When strontium copper zinc germanide (SrCuZnGe2) [No. 119] is calculated with vdW-DF-C09, the C33 is 132.8 GPa, the C44 is 55.15 GPa, the νH is 0.224, the polycrystalline longitudinal sound velocity is 4.694 km/s, the shear sound speed (polycrystalline) is 2.801 km/s and the Debye temperature (elastic) is 346.1 K.

We ran r2SCAN on Rb2CaBr2I2 [I4/mmm] (on the lattice of Rb2CaCl2I2) and found that its C33 is 35.51 GPa, its C44 is 2.95 GPa and its νH is 0.337.

We ran PBEsol on Ti2N2Te [No. 164] and found that its C33 is 184.6 GPa, its C44 is 73.52 GPa, its νH is 0.294, its polycrystalline longitudinal sound velocity is 6.041 km/s, its shear sound speed (polycrystalline) is 3.264 km/s and its Debye temperature (elastic) is 450.7 K.

When CsBrF2 [No. 194] (on the lattice of CsIF2) is calculated with BLYP, the C33 is 18.81 GPa, the C44 is 1.87 GPa, the νH is 0.342, the polycrystalline longitudinal sound velocity is 2.071 km/s, the shear sound speed (polycrystalline) is 1.015 km/s and the Debye temperature (elastic) is 103.0 K.

We ran PBEsol on AlBSb2 [R3m] and found that its C33 is 162.8 GPa, its C44 is 31.45 GPa, its νH is 0.262, its Vickers hardness (empirical model) is 5.814 GPa, its polycrystalline longitudinal sound velocity is 4.885 km/s and its shear sound speed (polycrystalline) is 2.776 km/s.

We ran rev-vdW-DF2 on hafnium titanium sulfide (Hf3TiS8) [No. 166] and found that its C33 is 36.70 GPa, its C44 is 3.78 GPa and its νH is 0.281.

We ran PBEsol on Ru3Hf3GeSi2 [No. 189] and found that its C33 is 296.5 GPa, its C44 is 126.4 GPa, its νH is 0.282, its polycrystalline longitudinal sound velocity is 5.576 km/s, its shear sound speed (polycrystalline) is 3.071 km/s and its Debye temperature (elastic) is 408.1 K.

We ran PBEsol on intermetallic PtBi [No. 194] (on the lattice of PtSb) and found that its C33 is 287.1 GPa, its C44 is 58.58 GPa, its νH is 0.411, its polycrystalline longitudinal sound velocity is 3.827 km/s, its shear sound speed (polycrystalline) is 1.486 km/s and its Debye temperature (elastic) is 183.0 K. In the lab, PtBi (P63/mmc) shows a Debye temperature of 158 K (from the low-temperature heat capacity, on a single crystal).

We ran PBEsol on Al4GaBAs6 [No. 156] and found that its C33 is 162.2 GPa, its C44 is 37.70 GPa, its νH is 0.268, its Vickers hardness (empirical model) is 6.332 GPa, its polycrystalline longitudinal sound velocity is 5.658 km/s and its shear sound speed (polycrystalline) is 3.185 km/s.

We ran PBEsol on yttrium platinum boride (YPt3B2) [No. 191] and found that its C33 is 347.0 GPa, its C44 is 97.32 GPa, its νH is 0.313, its polycrystalline longitudinal sound velocity is 5.079 km/s, its shear sound speed (polycrystalline) is 2.649 km/s and its Debye temperature (elastic) is 367.6 K.

When TlAgSiSe4 [No. 82] is calculated with r2SCAN, the C33 is 42.46 GPa, the C44 is 21.18 GPa, the νH is 0.273, the polycrystalline longitudinal sound velocity is 3.015 km/s, the shear sound speed (polycrystalline) is 1.685 km/s and the Debye temperature (elastic) is 187.3 K.

We ran PBEsol on intermetallic ZrCo3Al2 [No. 123] and found that its C33 is 284.4 GPa, its C44 is 78.42 GPa, its νH is 0.298, its polycrystalline longitudinal sound velocity is 6.415 km/s, its shear sound speed (polycrystalline) is 3.438 km/s and its Debye temperature (elastic) is 490.7 K.

When lanthanum cobalt antimonide (LaCoSb) [No. 109] is calculated with PBEsol, the C33 is 138.8 GPa, the C44 is 7.61 GPa, the νH is 0.413, the polycrystalline longitudinal sound velocity is 3.913 km/s, the shear sound speed (polycrystalline) is 1.506 km/s and the Debye temperature (elastic) is 179.1 K.

We ran HSE06 on intermetallic Rh3Zn2In [No. 123] and found that its C33 is 272.6 GPa, its C44 is 104.0 GPa, its νH is 0.294, its polycrystalline longitudinal sound velocity is 5.270 km/s, its shear sound speed (polycrystalline) is 2.845 km/s and its Debye temperature (elastic) is 388.9 K.

We ran PBEsol on Ta4Sb2AsP [No. 164] and found that its C33 is 189.7 GPa, its C44 is 117.3 GPa and its νH is 0.374.

When TiSnS2Se2 [P-3m1] is calculated with r2SCAN+rVV10, the C33 is 34.01 GPa, the C44 is 8.11 GPa and the νH is 0.251.